formula  symmetry  case  method  calculated band-gap energy [eV]  experiment
CdI2-type SiS2  P-3m1  sheet, 1 layer  HSE06+D3  2.31  -
GaAgTe<sub>2</sub>  P-4m2, No. 115  -  AM05  0.00  GaAgTe2 (chalcopyrite, I-42d): band gap 1.32 eV (direct)
(110) Nb<sub>2</sub>Hf<sub>2</sub>CN<sub>3</sub> surface  P2/m, No. 10  thickness t = 10.7 Å  PBEsol  0.00  -
Al<sub>2</sub>In<sub>3</sub>P<sub>5</sub>  I-4m2, No. 119  -  GW (G0W0@PBE)  1.82  Al2In3P5 (alloy, P63mc): band gap 2.23 eV (nanostructure, 300 K, photoluminescence)